How well do first-principles methods describe C6H15N3O7 (C2/c)?

Volume. Calculations give 7.99 Å³/atom with r2SCAN+rVV10. In the lab it is 8.52 Å³/atom (293 K, diffraction).